{"formula": "AuSbSSe", "sg": "R3m", "xc": "HSE06@PBE", "computed band gap [eV]": 0.72}
{"formula": "ZrTiNbN3", "sg": "Imm2", "case": "-2.25% uniaxial deformation along [100], cell otherwise fixed", "xc": "DFT-r2SCAN", "computed band gap [eV]": 0.00}
{"formula": "CsAuSe", "sg": "Cmcm", "case": "biaxially strained by +2.25% in the (001) plane, cell otherwise fixed", "xc": "DFT-PBEsol", "computed band gap [eV]": 1.60}
{"formula": "zinc-blende tin monocarbide", "xc": "GW (G0W0@PBE)", "computed band gap [eV]": 1.30}
{"formula": "Na2TaNbO6", "sg": "R3", "xc": "DFT-PBEsol", "computed band gap [eV]": 2.65}
{"formula": "Zn4HfSiO8", "sg": "I-4", "xc": "HSE06@PBE", "computed band gap [eV]": 4.29}
{"formula": "boron nitride", "sg": "P-6m2", "case": "+1% (0001) biaxial strain", "xc": "DFT (LDA)", "computed band gap [eV]": 4.12, "observed": "unstrained BN (P-6m2): optical gap 6.04 eV (deep-UV cryogenic micro-photoluminescence of the exciton)"}
{"formula": "tungsten dinitride", "sg": "P63/mmc", "xc": "PBEsol+SOC", "computed band gap [eV]": 1.07}
{"formula": "In2GaPAs2", "sg": "Immm", "case": "at 4 GPa", "xc": "DFT (LDA)", "computed band gap [eV]": 0.00}
{"formula": "Sr2ZrHfO6", "sg": "Amm2", "case": "Amm2 symmetry before relaxation", "xc": "HSE06@PBE", "computed band gap [eV]": 5.49}
{"formula": "TiNbO4", "sg": "Cmmm", "case": "-3% biaxial strain in the (100) plane", "xc": "DFT-PBEsol", "computed band gap [eV]": 0.00}
{"formula": "PbSrSn2Se6", "sg": "Imm2", "xc": "DFT-PBEsol", "computed band gap [eV]": 0.00}
{"formula": "alpha-cristobalite GeO2", "sg": "P41212", "case": "+2.4% biaxial strain in the (001) plane", "xc": "DFT (LDA)", "computed band gap [eV]": 3.61, "observed": "unstrained GeO2 (rutile, P42/mnm): band gap 4.68 eV (10 K, optical absorption)"}
{"formula": "2H-carborundum", "sg": "P63mc", "xc": "GW (G0W0@PBE)", "computed band gap [eV]": 3.11, "observed": "band gap 3.2 eV (2H)"}
{"formula": "Hf4Zr2NbN7", "sg": "C2/m", "case": "+3% [001] uniaxial strain", "xc": "DFT (LDA)", "computed band gap [eV]": 0.00}
{"formula": "Ga3AlAsSb3", "sg": "R3m", "xc": "PBE0", "computed band gap [eV]": 1.45}
{"formula": "NaLiSe", "sg": "P4/nmm", "xc": "PBEsol0", "computed band gap [eV]": 4.10}
{"formula": "BaPb2Bi2", "sg": "P-3m1", "xc": "PBE+D3(BJ)", "remark": "doubtful: so small a gap may close between the k-points", "computed band gap [eV]": 0.08}
{"formula": "Sc2InAlN4", "sg": "R-3m", "case": "biaxially strained by +2.4% in the (0001) plane, cell otherwise fixed", "xc": "DFT-PBE", "computed band gap [eV]": 1.36}
{"formula": "InAl2As3", "sg": "P3m1", "xc": "B3PW91", "computed band gap [eV]": 2.02}
{"formula": "SnGe3Se4", "sg": "Pm", "xc": "HSE06@PBE", "computed band gap [eV]": 0.98}
{"formula": "zinc-blende SiGe", "sg": "F-43m", "xc": "GW (G0W0@PBE)", "computed band gap [eV]": 1.02, "observed": "Si0.5Ge0.5 (alloy, amorphous): optical gap 1.43 eV (film, hydrogenated a-Si,Ge:H, about 50 at.% Ge, magnetron sputtered, Tauc plot)"}
{"formula": "NiAgCu", "sg": "P3m1", "xc": "PW91", "computed band gap [eV]": 0.00}
{"formula": "Sn3Si5", "sg": "Amm2", "xc": "DFT-PBEsol", "computed band gap [eV]": 0.00}